DFT results

crystal  symmetry  system  measured  method  remark  volume [Å^3/atom]
SeS  No. 1  +3% biaxial strain in the (010) plane  -  r2SCAN+D3(BJ)  doubtful: it relaxed to a cell whose proportions differ from the given one's by over 8%  26.3
RuRhGa2  No. 123  -  -  PET-OMAD-S (machine-learned potential)  -  13.3
Nb2WMo2  I4/mmm  -  -  r2SCAN meta-GGA  -  16.5
Ru2PtAg  No. 47  -  -  DFT (PBEsol)  -  14.5
BaAg3Pb  No. 107  -  -  r2SCAN meta-GGA  -  27.1
Ba2Ag2Se3  No. 12  -  -  N12  -  27.8
InAlSe3  No. 12  at 6 GPa  -  rVV10  -  23.9
GaSeI  No. 11  -  -  rVV10  -  32.2
Mg4AsSe2Cl  No. 139  -  -  PBE0  -  20.7
TiHfC2  No. 166  -  -  r2SCAN meta-GGA  -  11.3
AuCu  No. 166  -  AuCu (P4/mmm): volume = 14.39 Å³/atom (diffraction)  PET-OMAD-S (machine-learned potential)  -  14.5
TiGeO4  No. 65  -  -  r2SCAN meta-GGA  -  9.9